Crystal; Symmetry; Case; Functional; Remark; Result; observed
Mg2SSe; P3m1; -; BLYP; -; cell volume per atom 26.2 Å³/atom; -
Sc2ZnSi; P4/mmm; at 6 GPa; PET-OMAD-S (machine-learned potential); doubtful: it relaxed to a cell whose proportions differ from the given one's by over 8%; cell volume per atom 16.4 Å³/atom; -
CdCl2-type nickel chloride; -; -; B3LYP; -; calculated energy gap 3.89 eV; band gap = 4.7 eV
In2GaTe2S2; Pm; +3% uniaxial deformation along [100], cell otherwise fixed; PBE+D3(BJ); -; "DOS within ~0.4 eV of E_F 0.260 states/eV per atom; energy relative to the unstrained structure 3.633 meV per atom; axial stress under uniaxial loading (tensile positive) 1.405 GPa"; -
SiTi; Fm-3m; biaxially strained by -1.5% in the (001) plane; DFT (PBE); without LO-TO splitting; maximum zone-center phonon frequency (no LO-TO splitting) 421 cm-1; -
ZnSiO3 (zinc metasilicate); Imm2; initial space group Imm2; MACE-MPA-0 (machine-learned potential); -; cell volume per atom 9.2 Å³/atom; ZnSiO3 (C2/c): volume = 11.05 Å³/atom (diffraction)
LaFeAl2O6; I-42m; -; DFT (PBEsol); "not the ground state; without LO-TO splitting"; maximum zone-center phonon frequency (no LO-TO splitting) 770 cm-1; -
ScAlB4; Pmmm; -; PET-OMat-S (machine-learned potential); -; E_form -0.46 eV atom⁻¹; -